Relaxed structures from a DFT study of Bi on S's site in CdS (F-43m)

They can include metastable forms and reference structures, such as a clean host or a free molecule. Learned potentials proposed many of the starting structures, and made any amorphous part.

A periodic cell (BiCd27S26, charge +3), relaxed in r2SCAN with forces of up to 0.13 eV/Å left:
54
Lattice="-8.8163 0 8.8163 0 8.8163 8.8163 -8.8163 8.8163 0" pbc="T T T"
Cd -2.934 0.044 2.92
Cd -2.989 5.759 3.039
Cd -5.636 8.344 3.192
Cd -8.953 12.166 3.649
S -4.391 4.203 4.434
S -10.2 10.218 4.445
S -7.382 7.169 4.498
Cd -3.158 8.701 5.667
Cd -5.785 5.753 5.844
Cd -5.905 0.043 5.886
Cd -11.772 5.903 5.871
Cd -8.751 8.769 5.968
Cd -11.686 11.642 5.954
Cd -5.847 11.718 5.951
Cd -8.823 14.823 6.046
S -4.444 7.234 7.338
S -10.274 7.298 7.368
S -13.199 10.219 7.439
S -7.319 10.259 7.38
S -10.278 13.206 7.364
S -7.438 4.063 7.538
Cd -3.098 11.669 8.7
Cd -13.981 12.169 8.688
Cd -8.808 5.934 8.832
Cd -5.875 8.762 8.815
Cd -8.816 11.728 8.827
Cd -5.964 14.657 8.795
Cd -11.589 14.829 8.822
Cd -11.675 8.77 8.888
Bi -7.981 2.508 9.651
S -10.098 4.058 10.196
S -13.149 7.173 10.257
S -7.341 7.302 10.299
S -4.426 10.241 10.273
S -10.266 10.259 10.322
S -7.36 13.193 10.285
S -10.181 16.298 10.298
S -12.995 13.454 10.458
Cd -5.939 11.681 11.703
Cd -8.848 14.658 11.682
Cd -5.816 6.03 11.826
Cd -8.826 8.763 11.762
Cd -11.692 11.719 11.796
S -13.395 10.297 13.062
S -10.306 7.235 13.194
S -7.37 10.242 13.214
S -10.304 13.277 13.216
S -13.166 16.277 13.289
S -16.001 13.451 13.458
Cd -8.94 11.672 14.544
S -10.609 10.278 15.848
S -13.244 13.276 16.155
S -16.159 16.292 16.268
Cd -9.139 8.878 17.311

A periodic cell (BiCd64S63, charge +1, atomic moments summing to 1.4 μB), relaxed in r2SCAN:
128
Lattice="-11.755 0 11.755 0 11.755 11.755 -11.755 11.755 0" pbc="T T T"
Cd -8.831 8.823 0.022
Cd -2.989 5.911 2.943
Cd -11.734 8.823 2.924
Cd -5.865 8.779 2.948
Cd -0.27 3.208 3.197
Cd -8.599 11.689 3.169
S -4.406 4.392 4.406
S -7.345 7.321 4.41
S -10.268 10.257 4.438
S -13.254 13.186 4.44
Cd -2.969 2.939 5.91
Cd -5.876 5.863 5.878
Cd -14.689 8.82 5.873
Cd -8.803 8.777 5.894
Cd -2.933 8.781 5.875
Cd -11.726 11.739 5.903
Cd -5.818 11.685 5.936
Cd -8.796 14.688 5.927
Cd -11.758 17.661 5.923
S -7.349 4.392 7.349
S -10.31 7.344 7.338
S -4.407 7.322 7.349
S -13.223 10.287 7.346
S -16.163 13.195 7.348
S -13.221 16.149 7.348
S -7.346 10.25 7.364
S -10.28 13.219 7.357
Cd -5.846 2.94 8.788
Cd -8.809 5.913 8.766
Cd -17.638 8.821 8.821
Cd -11.759 8.822 8.818
Cd -5.878 8.782 8.825
Cd -14.684 11.748 8.829
Cd -8.808 11.742 8.821
Cd -3.002 11.686 8.754
Cd -11.752 14.689 8.829
Cd -5.88 14.683 8.817
Cd -14.692 17.62 8.819
Cd -8.808 17.632 8.842
Cd -11.761 20.532 8.803
S -10.326 4.448 10.23
S -13.233 7.35 10.279
S -7.352 7.318 10.297
S -16.169 10.288 10.29
S -10.285 10.277 10.286
S -4.416 10.251 10.293
S -19.073 13.187 10.257
S -13.22 13.218 10.291
S -7.346 13.213 10.286
S -16.164 16.148 10.291
S -10.283 16.154 10.291
S -13.223 19.081 10.288
Cd -8.568 3.209 11.481
Cd -0.244 11.68 11.501
Cd -8.81 8.821 11.748
Cd -5.883 11.742 11.747
Cd -2.994 14.693 11.736
Cd -5.904 17.633 11.747
Cd -11.758 5.921 11.754
Cd -14.694 8.823 11.751
Cd -17.612 11.74 11.787
Cd -11.751 11.748 11.759
Cd -14.682 14.689 11.76
Cd -8.816 14.683 11.756
Cd -11.751 17.619 11.76
Cd -17.589 17.659 11.756
Cd -14.704 20.534 11.753
S -13.275 4.443 13.188
S -16.174 7.344 13.2
S -10.287 7.351 13.224
S -19.082 10.263 13.246
S -13.225 10.278 13.225
S -7.347 10.278 13.225
Bi -22.046 13.199 13.219
S -16.155 13.219 13.231
S -10.286 13.215 13.225
S -4.418 13.219 13.219
S -13.22 16.154 13.228
S -7.351 16.155 13.222
S -10.285 19.094 13.225
S -13.237 22.026 13.209
S -19.066 16.185 13.256
S -16.154 19.097 13.25
Cd -8.819 5.916 14.692
Cd -11.763 8.822 14.7
Cd -5.881 8.822 14.698
Cd -14.691 11.743 14.701
Cd -8.82 11.749 14.69
Cd -2.964 11.743 14.666
Cd -17.588 14.687 14.713
Cd -11.754 14.683 14.694
Cd -5.89 14.69 14.691
Cd -14.669 17.63 14.704
Cd -8.819 17.62 14.691
S -13.212 19.126 16.149
S -13.216 7.319 16.156
S -16.149 10.25 16.162
S -10.286 10.278 16.163
S -13.225 13.213 16.164
S -7.351 13.218 16.159
S -22.007 16.188 16.206
S -16.148 16.178 16.17
S -10.288 16.155 16.16
S -19.098 19.101 16.167
S -16.16 22.042 16.16
S -18.977 13.258 16.291
Cd -8.813 8.822 17.629
Cd -11.764 11.742 17.627
Cd -5.888 11.749 17.621
Cd -14.695 14.684 17.629
Cd -8.819 14.691 17.62
Cd -17.626 17.637 17.64
Cd -11.763 17.634 17.607
S -13.22 10.251 19.092
S -16.164 13.229 19.101
S -10.292 13.219 19.091
S -19.094 16.178 19.121
S -13.237 16.181 19.078
S -22.016 19.097 19.11
S -16.165 19.117 19.101
S -19.105 22.042 19.103
Cd -8.843 11.743 20.544
Cd -11.776 14.695 20.513
Cd -14.703 17.638 20.563
S -13.355 13.27 21.909
S -16.185 16.18 22.03
S -22.054 22.02 22.021
S -19.116 19.126 22.054

A periodic cell (BiCd64S63, charge +3), relaxed in r2SCAN:
128
Lattice="-11.755 0 11.755 0 11.755 11.755 -11.755 11.755 0" pbc="T T T"
Cd -11.831 11.666 0.185
Bi -10.742 12.697 2.699
Cd -0.406 3.773 3.457
Cd -7.964 11.37 3.515
S -10.363 10.461 4.114
S -12.97 13.13 4.066
S -4.414 4.441 4.313
S -7.358 7.381 4.311
Cd -5.908 5.904 5.818
Cd -8.687 8.73 5.936
Cd -2.936 8.837 5.905
Cd -3.143 3.186 6.032
Cd -11.76 11.759 5.989
Cd -8.807 14.718 5.977
S -7.354 4.428 7.306
S -4.434 7.332 7.312
S -10.327 7.415 7.263
S -13.251 10.29 7.311
S -7.348 10.329 7.309
S -16.141 13.213 7.29
S -13.179 16.181 7.319
S -10.289 13.225 7.357
Cd -5.874 2.94 8.746
Cd -8.848 5.936 8.717
Cd -14.695 5.889 8.813
Cd -2.973 5.871 8.8
Cd -17.637 8.84 8.821
Cd -5.913 8.786 8.792
Cd -11.757 8.866 8.809
Cd -14.674 11.785 8.817
Cd -8.81 11.762 8.846
Cd -11.754 14.703 8.849
Cd -0.024 8.895 8.913
Cd -2.86 11.73 8.933
S -10.335 4.468 10.227
S -13.215 7.381 10.247
S -19.09 13.207 10.248
S -7.383 7.317 10.265
S -16.16 10.33 10.259
S -10.287 10.296 10.281
S -4.463 10.264 10.253
S -13.224 13.235 10.285
S -7.348 13.237 10.277
S -16.199 16.144 10.265
S -10.279 16.167 10.278
S -13.247 19.065 10.255
Cd -8.498 3.308 11.372
Cd -5.916 5.852 11.749
Cd -11.736 5.984 11.737
Cd -3.101 8.666 11.663
Cd -8.805 8.835 11.74
Cd -14.653 8.886 11.697
Cd -5.912 11.739 11.735
Cd -17.567 11.808 11.747
Cd -14.69 14.719 11.743
Cd -2.97 14.654 11.736
Cd -11.784 17.604 11.729
Cd -5.89 17.63 11.74
Cd -11.75 11.772 11.763
Cd -8.826 14.692 11.751
Cd -8.868 20.554 11.75
S -16.145 7.393 13.132
S -13.262 4.486 13.164
S -10.284 7.385 13.234
S -19.068 10.291 13.184
S -13.222 10.302 13.227
S -7.356 10.286 13.226
S -16.141 13.242 13.238
S -10.287 13.233 13.221
S -4.439 13.219 13.204
S -13.236 16.165 13.227
S -7.349 16.168 13.206
S -10.301 19.069 13.2
S -13.411 21.849 13.171
S -19.142 16.133 13.298
S -16.245 19.034 13.251
Cd -14.732 6.009 14.646
Cd -17.54 8.802 14.64
Cd -3.043 11.65 14.575
Cd -11.879 20.445 14.58
Cd -8.788 5.997 14.703
Cd -5.888 8.835 14.697
Cd -11.758 8.858 14.709
Cd -14.672 11.765 14.708
Cd -8.836 11.755 14.683
Cd -17.533 14.733 14.71
Cd -11.768 14.686 14.683
Cd -5.925 14.67 14.66
Cd -14.699 17.627 14.693
Cd -8.849 17.593 14.661
S -13.22 7.357 16.176
S -16.171 10.299 16.175
S -10.287 10.299 16.177
S -13.227 13.233 16.174
S -7.368 13.234 16.15
S -16.143 16.195 16.213
S -10.295 16.157 16.151
S -19.083 19.141 16.207
S -13.242 19.09 16.185
S -16.176 22.056 16.18
S -18.875 13.332 16.402
S -21.95 16.364 16.355
Cd -8.802 8.873 17.649
Cd -11.766 11.761 17.634
Cd -5.929 11.762 17.604
Cd -14.658 14.719 17.646
Cd -8.836 14.694 17.617
Cd -11.772 17.595 17.609
Cd -14.736 20.551 17.619
Cd -17.633 17.655 17.665
Cd -11.726 6.112 17.806
Cd -17.388 11.781 17.843
S -13.223 10.295 19.125
S -10.294 13.233 19.098
S -13.203 16.175 19.134
S -16.168 19.119 19.13
S -19.098 22.082 19.133
S -19.086 16.196 19.153
S -21.982 19.233 19.234
S -16.022 13.289 19.255
Cd -8.879 11.744 20.56
Cd -11.786 14.645 20.565
Cd -17.621 14.728 20.611
Cd -20.547 17.664 20.623
S -16.135 16.184 22.066
S -19.089 19.148 22.075
S -22.063 22.114 22.138
S -13.145 13.201 22.156

A periodic cell (BiCd64S63, atomic moments summing to 0.7 μB), relaxed in r2SCAN:
128
Lattice="-11.755 0 11.755 0 11.755 11.755 -11.755 11.755 0" pbc="T T T"
Cd -8.817 8.819 0.003
Cd -2.919 0.007 2.917
Cd -2.986 5.911 2.949
Cd -11.754 8.82 2.934
Cd -5.846 8.777 2.957
Cd -8.696 11.62 3.076
S -4.404 4.389 4.409
S -7.335 7.32 4.417
S -13.196 13.246 4.382
S -10.287 10.207 4.476
Cd -5.871 5.856 5.88
Cd -0.016 5.913 5.928
Cd -14.688 8.821 5.873
Cd -8.794 8.773 5.911
Cd -2.938 8.8 5.875
Cd -5.835 11.726 5.919
Cd -11.738 11.761 5.864
Cd -14.698 14.673 5.879
Cd -8.789 14.671 5.89
S -7.342 4.388 7.348
S -10.31 7.344 7.343
S -4.407 7.329 7.346
S -13.224 10.303 7.335
S -16.162 13.208 7.346
S -10.282 13.22 7.348
S -13.227 16.142 7.344
S -7.34 10.268 7.36
Cd -8.832 0.006 8.831
Cd -8.799 5.914 8.763
Cd -17.635 8.821 8.82
Cd -11.761 8.832 8.806
Cd -5.877 8.8 8.817
Cd -0.022 8.77 8.779
Cd -14.689 11.749 8.823
Cd -2.982 11.725 8.771
Cd -8.813 11.751 8.816
Cd -17.629 14.672 8.812
Cd -11.748 14.689 8.821
Cd -14.7 17.61 8.81
Cd -8.807 17.628 8.823
S -10.331 4.488 10.199
S -7.345 7.333 10.287
S -13.239 7.372 10.272
S -16.178 10.304 10.288
S -10.282 10.279 10.286
S -4.419 10.268 10.28
S -19.127 13.247 10.312
S -13.22 13.219 10.289
S -7.344 13.219 10.285
S -16.165 16.142 10.284
S -10.284 16.158 10.288
S -13.235 19.074 10.275
Cd -8.708 3.228 11.636
Cd -0.123 11.615 11.611
Cd -11.768 5.913 11.742
Cd -14.704 8.833 11.748
Cd -2.97 8.775 11.734
Cd -2.945 14.671 11.731
Cd -5.882 17.627 11.746
Cd -17.583 17.665 11.742
Cd -8.813 8.813 11.753
Cd -11.752 11.749 11.757
Cd -17.649 11.762 11.776
Cd -5.875 11.751 11.752
Cd -14.688 14.688 11.762
Cd -8.815 14.69 11.754
Cd -11.751 17.633 11.758
S -13.299 4.48 13.183
S -16.166 7.345 13.2
S -10.283 7.34 13.225
S -19.043 10.216 13.229
S -13.223 10.28 13.227
S -7.345 10.28 13.222
Bi -22.043 13.195 13.22
S -16.161 13.221 13.228
S -10.284 13.218 13.224
S -4.406 13.221 13.221
S -13.221 16.158 13.225
S -7.347 16.159 13.223
S -16.159 19.098 13.248
S -10.285 19.1 13.224
S -13.283 21.969 13.218
S -19.022 16.235 13.268
Cd -8.799 5.915 14.708
Cd -11.755 8.813 14.695
Cd -5.864 8.833 14.699
Cd -8.816 11.749 14.691
Cd -14.693 11.751 14.697
Cd -17.622 14.67 14.719
Cd -11.754 14.689 14.694
Cd -5.881 14.689 14.686
Cd -14.687 17.627 14.702
Cd -8.819 17.633 14.69
Cd -11.858 3.227 14.815
S -13.223 7.334 16.161
S -16.15 10.269 16.167
S -10.285 10.279 16.163
S -19.029 13.207 16.236
S -13.223 13.219 16.165
S -7.348 13.219 16.159
S -16.16 16.165 16.168
S -10.284 16.158 16.161
S -19.082 19.128 16.179
S -13.225 19.099 16.163
S -16.145 22.059 16.16
S -21.99 16.243 16.25
Cd -5.881 11.748 17.625
Cd -11.756 11.751 17.633
Cd -14.691 14.698 17.631
Cd -8.821 14.689 17.626
Cd -17.626 17.637 17.638
Cd -11.763 17.628 17.625
Cd -20.563 20.587 17.643
S -13.229 10.268 19.088
S -16.163 13.24 19.101
S -10.286 13.221 19.101
S -19.094 16.165 19.106
S -13.229 16.166 19.099
S -22.014 19.098 19.104
S -16.161 19.114 19.102
S -19.1 22.058 19.115
Cd -17.632 14.698 20.574
Cd -11.778 14.671 20.56
Cd -14.697 17.638 20.566
S -13.297 13.207 21.965
S -16.162 16.165 22.037
S -19.099 19.099 22.04
S -22.038 21.959 21.969

A periodic cell (BiCd64S63, charge +2, atomic moments summing to 2.1 μB), relaxed in r2SCAN:
128
Lattice="-11.755 0 11.755 0 11.755 11.755 -11.755 11.755 0" pbc="T T T"
Cd -5.896 2.95 2.946
Cd -8.808 5.862 2.946
Cd -2.987 5.931 2.952
Cd -5.838 8.783 2.951
Cd -0.324 3.261 3.259
Cd -8.501 11.443 3.25
S -4.409 4.411 4.407
S -7.348 7.352 4.405
S -10.321 10.253 4.441
S -13.266 13.193 4.448
Cd -8.808 2.95 5.858
Cd -2.984 2.961 5.921
Cd -5.875 5.889 5.879
Cd -0.015 5.928 5.921
Cd -14.697 8.815 5.881
Cd -8.802 8.784 5.916
Cd -2.943 8.821 5.88
Cd -11.753 11.762 5.938
Cd -5.835 11.752 5.918
Cd -8.822 14.695 5.937
S -7.347 4.412 7.345
S -10.313 7.353 7.342
S -4.408 7.35 7.346
S -13.23 10.281 7.349
S -7.345 10.29 7.343
S -16.163 13.199 7.346
S -13.224 16.166 7.346
S -10.286 13.225 7.367
Cd -5.833 2.961 8.77
Cd -14.697 5.884 8.812
Cd -8.801 5.931 8.767
Cd -2.941 5.888 8.812
Cd -11.759 8.832 8.828
Cd -5.873 8.822 8.811
Cd -0.014 8.779 8.771
Cd -14.682 11.755 8.827
Cd -8.809 11.751 8.834
Cd -2.982 11.752 8.771
Cd -11.763 14.704 8.833
Cd -5.891 14.703 8.828
Cd -8.814 17.623 8.827
S -10.315 4.449 10.244
S -19.062 13.193 10.243
S -13.229 7.35 10.279
S -7.344 7.349 10.283
S -16.16 10.28 10.278
S -10.286 10.287 10.287
S -4.404 10.29 10.284
S -13.222 13.223 10.287
S -7.348 13.226 10.287
S -16.162 16.166 10.284
S -10.284 16.161 10.286
S -13.223 19.106 10.285
Cd -8.491 3.263 11.431
Cd -0.318 11.438 11.435
Cd -5.83 5.93 11.738
Cd -14.681 8.832 11.749
Cd -8.81 8.835 11.748
Cd -2.979 8.781 11.739
Cd -5.896 11.75 11.747
Cd -14.676 14.704 11.746
Cd -11.764 17.616 11.745
Cd -11.752 5.938 11.756
Cd -17.57 11.763 11.754
Cd -11.751 11.762 11.759
Cd -8.821 14.692 11.759
Cd -3 14.694 11.759
Cd -5.89 17.624 11.751
Cd -8.822 20.511 11.756
S -13.265 4.449 13.192
S -16.167 7.352 13.195
S -10.285 7.365 13.223
S -19.068 10.252 13.185
S -13.222 10.287 13.223
S -7.349 10.287 13.225
Bi -22.044 13.248 13.218
S -16.142 13.225 13.223
S -10.285 13.225 13.224
S -4.429 13.225 13.224
S -13.223 16.161 13.225
S -7.348 16.162 13.222
S -10.286 19.079 13.223
S -19.06 16.204 13.254
S -16.159 19.107 13.252
S -13.259 22.006 13.259
Cd -8.819 5.939 14.689
Cd -11.762 8.835 14.699
Cd -5.89 8.831 14.697
Cd -14.676 11.751 14.7
Cd -8.821 11.762 14.688
Cd -3.002 11.762 14.691
Cd -17.57 14.695 14.688
Cd -11.75 14.692 14.688
Cd -14.681 17.624 14.695
Cd -11.75 20.511 14.688
S -13.226 7.349 16.164
S -16.166 10.29 16.162
S -10.284 10.287 16.16
S -13.223 13.226 16.16
S -7.348 13.224 16.161
S -19.068 13.262 16.195
S -22.01 16.202 16.201
S -16.159 16.17 16.167
S -10.287 16.162 16.161
S -19.096 19.104 16.168
S -13.229 19.099 16.168
S -16.166 22.035 16.169
Cd -8.812 8.831 17.618
Cd -11.763 11.75 17.613
Cd -5.89 11.755 17.62
Cd -14.68 14.703 17.619
Cd -17.628 17.639 17.635
Cd -11.757 17.625 17.62
S -13.225 10.289 19.103
S -10.286 13.225 19.079
S -16.163 13.259 19.1
S -19.097 16.17 19.104
S -13.228 16.171 19.098
S -22.012 19.104 19.102
S -16.163 19.101 19.101
S -19.095 22.035 19.098
Cd -8.819 11.762 20.506
Cd -11.749 14.695 20.509
Cd -17.629 20.57 20.566
S -13.259 13.262 22.005
S -16.166 16.17 22.035
S -19.097 19.099 22.034
S -22.006 22.005 22.002

A periodic cell (BiCd64S63, charge +5), relaxed in r2SCAN:
128
Lattice="-11.755 0 11.755 0 11.755 11.755 -11.755 11.755 0" pbc="T T T"
Cd -3.091 5.901 2.87
Cd -5.864 8.67 2.868
Cd -0.743 3.393 3.381
Cd -8.364 11.026 3.39
S -4.431 4.374 4.374
S -7.383 7.322 4.372
S -10.381 10.223 4.455
S -13.292 13.136 4.461
Cd -5.911 5.847 5.844
Cd -2.977 8.786 5.835
Cd -3.083 2.884 5.904
Cd -8.887 8.671 5.892
Cd -11.773 11.742 5.968
Cd -0.314 6.144 6.133
Cd -5.63 11.448 6.125
Cd -8.822 14.715 6.19
S -7.382 4.374 7.324
S -10.408 7.322 7.316
S -4.441 7.316 7.315
S -7.442 10.239 7.309
S -13.249 10.266 7.339
S -16.188 13.115 7.324
S -13.267 16.079 7.315
S -10.319 13.195 7.405
Cd -5.855 2.882 8.674
Cd -8.884 5.902 8.663
Cd -2.972 5.846 8.785
Cd -11.8 8.823 8.818
Cd -5.919 8.786 8.78
Cd -0.021 8.77 8.765
Cd -14.691 11.719 8.82
Cd -3.004 11.737 8.752
Cd -8.82 11.73 8.873
Cd -11.784 14.697 8.877
Cd -5.896 14.688 8.864
Cd -8.832 17.632 8.87
S -10.39 4.461 10.21
S -7.442 7.312 10.238
S -4.439 10.248 10.248
S -19.053 13.136 10.22
S -16.197 16.079 10.244
S -13.254 7.34 10.257
S -16.173 10.265 10.261
S -10.322 10.269 10.265
S -13.243 13.193 10.269
S -7.36 13.211 10.283
S -10.298 16.153 10.285
S -13.26 19.077 10.253
Cd -8.376 3.395 11.014
Cd -0.412 11.357 11.346
Cd -5.623 6.143 11.444
Cd -11.778 5.971 11.732
Cd -14.694 8.823 11.709
Cd -2.993 8.769 11.738
Cd -8.822 8.88 11.724
Cd -17.544 11.742 11.736
Cd -11.765 11.749 11.747
Cd -5.896 11.731 11.729
Cd -14.635 14.697 11.727
Cd -3.034 14.653 11.722
Cd -11.781 17.619 11.731
Cd -5.94 17.578 11.7
Cd -8.863 20.49 11.729
Cd -8.843 14.67 11.758
S -13.299 4.46 13.121
S -16.194 7.321 13.102
S -19.055 10.222 13.128
S -10.325 7.408 13.187
S -13.248 10.269 13.188
S -7.361 10.283 13.211
S -16.107 13.195 13.191
S -10.307 13.202 13.204
S -4.445 13.208 13.206
S -7.37 16.141 13.2
S -13.227 16.153 13.214
S -10.303 19.069 13.208
S -13.273 21.999 13.239
S -19.276 16.004 13.322
S -16.198 19.075 13.264
Bi -20.954 14.329 14.313
Cd -11.782 20.49 14.649
Cd -8.814 6.207 14.699
Cd -11.788 8.88 14.689
Cd -5.887 8.878 14.687
Cd -14.639 11.731 14.689
Cd -3.027 11.738 14.655
Cd -8.841 11.759 14.67
Cd -17.321 14.715 14.688
Cd -11.754 14.67 14.668
Cd -5.935 14.668 14.667
Cd -14.641 17.632 14.681
Cd -8.846 17.578 14.665
S -19.278 13.339 15.988
S -21.945 16.003 15.992
S -13.274 7.312 16.068
S -16.203 10.239 16.067
S -10.301 10.283 16.15
S -7.368 13.2 16.143
S -10.311 16.141 16.141
S -13.23 13.211 16.151
S -16.131 16.218 16.207
S -19.057 19.146 16.212
S -13.247 19.108 16.157
S -16.161 22.024 16.161
Cd -8.829 8.878 17.627
Cd -11.783 11.731 17.614
Cd -5.932 11.711 17.581
Cd -14.649 14.687 17.615
Cd -8.845 14.668 17.576
Cd -11.81 17.578 17.572
Cd -14.706 20.565 17.626
Cd -17.595 17.683 17.673
S -13.264 10.249 19.072
S -10.306 13.207 19.066
S -16.206 13.266 19.061
S -19.06 16.218 19.136
S -13.253 16.159 19.097
S -22.006 19.075 19.071
S -16.149 19.123 19.118
S -19.107 22.024 19.105
Cd -8.858 11.737 20.484
Cd -11.79 14.653 20.476
Cd -14.711 17.629 20.555
Cd -17.641 20.565 20.559
S -13.283 13.238 21.983
S -16.168 16.16 22.014
S -19.11 19.108 22.02
S -22.029 21.999 21.994

A periodic cell (BiCd64S63, charge +4, atomic moments summing to 0.7 μB), relaxed in r2SCAN:
128
Lattice="-11.755 0 11.755 0 11.755 11.755 -11.755 11.755 0" pbc="T T T"
Cd -5.831 8.75 2.926
Cd -8.799 5.872 2.957
Cd -3.181 6.114 3.234
Cd -8.423 11.362 3.338
Cd -0.393 3.416 3.709
S -4.385 4.323 4.437
S -7.323 7.327 4.435
S -10.305 10.243 4.454
S -13.258 13.156 4.471
Cd -5.869 5.835 5.893
Cd -8.83 8.745 5.932
Cd -14.68 8.816 5.889
Cd -2.937 8.805 5.904
Cd -5.855 11.73 5.901
Cd -11.714 11.746 5.965
Cd -14.715 14.653 6.004
Cd -8.778 14.683 5.982
Cd -11.714 17.733 6.066
S -7.341 10.248 7.346
S -7.32 4.321 7.373
S -10.324 7.296 7.399
S -4.398 7.304 7.354
S -13.205 10.267 7.36
S -16.128 13.137 7.381
S -10.263 13.221 7.381
S -13.196 16.146 7.364
Cd -8.541 6.092 8.598
Cd -3.078 11.667 8.673
Cd -17.625 8.817 8.83
Cd -5.851 8.802 8.816
Cd -8.78 11.739 8.832
Cd -17.508 14.647 8.794
Cd -5.899 14.696 8.829
Cd -14.674 17.62 8.839
Cd -11.743 20.538 8.826
Cd -11.751 8.854 8.855
Cd -14.638 11.712 8.875
Cd -11.73 14.683 8.866
Cd -8.784 17.615 8.873
S -13.254 7.34 10.264
S -16.155 10.268 10.306
S -10.268 10.289 10.299
S -4.393 10.257 10.303
S -19.046 13.156 10.255
S -13.203 13.213 10.309
S -7.333 13.217 10.294
S -16.151 16.145 10.316
S -10.265 16.154 10.306
S -13.204 19.092 10.304
S -7.308 7.324 10.356
S -10.374 4.156 10.474
Cd -0.417 11.393 11.332
Cd -8.015 3.435 11.36
Cd -5.898 11.726 11.741
Cd -3.123 14.607 11.661
Cd -11.749 6.091 11.752
Cd -14.663 8.856 11.765
Cd -8.789 8.874 11.762
Cd -17.552 11.745 11.798
Cd -11.728 11.765 11.784
Cd -14.647 14.682 11.78
Cd -8.815 14.673 11.771
Cd -11.742 17.602 11.769
Cd -5.93 17.611 11.754
Cd -17.438 17.741 11.801
Cd -14.679 20.542 11.762
Cd -8.832 20.523 11.782
Bi -11.037 2.588 12.419
S -12.994 4.125 13.103
S -16.123 7.299 13.187
S -10.267 7.385 13.242
S -19.066 10.246 13.207
S -13.216 10.29 13.243
S -16.134 13.22 13.247
S -10.263 13.211 13.249
S -4.436 13.204 13.232
S -13.207 16.154 13.245
S -7.349 16.156 13.237
S -10.276 19.076 13.236
S -7.322 10.279 13.25
S -18.956 16.302 13.34
S -16.08 19.159 13.316
S -13.213 22.052 13.263
Cd -8.798 5.986 14.717
Cd -11.748 8.873 14.714
Cd -14.683 11.741 14.731
Cd -2.991 11.75 14.679
Cd -8.801 11.753 14.708
Cd -17.527 14.682 14.736
Cd -11.741 14.674 14.696
Cd -5.918 14.68 14.683
Cd -14.634 17.616 14.729
Cd -11.727 20.528 14.68
Cd -17.616 20.605 14.738
S -13.155 7.325 16.2
S -16.166 10.248 16.17
S -10.261 10.277 16.182
S -13.219 13.219 16.176
S -7.323 13.209 16.181
S -19.082 13.268 16.185
S -16.142 16.191 16.191
S -10.275 16.157 16.161
S -19.071 19.13 16.193
S -13.2 19.127 16.177
S -16.131 22.052 16.188
S -21.935 16.292 16.3
Cd -11.771 11.724 17.605
Cd -14.683 14.697 17.613
Cd -8.82 14.681 17.584
Cd -17.619 17.649 17.647
Cd -11.754 17.617 17.583
Cd -20.529 20.605 17.646
Cd -17.628 23.493 17.635
S -13.203 10.256 19.115
S -10.275 13.203 19.062
S -16.194 13.26 19.072
S -19.075 16.189 19.123
S -13.241 16.202 19.085
S -16.166 19.129 19.102
S -19.077 22.052 19.13
S -21.951 19.153 19.176
Cd -11.836 14.618 20.369
Cd -8.832 11.75 20.511
Cd -14.734 17.645 20.537
S -13.35 13.23 21.898
S -16.179 16.195 22.029
S -21.997 22.048 22.046
S -19.089 19.123 22.064
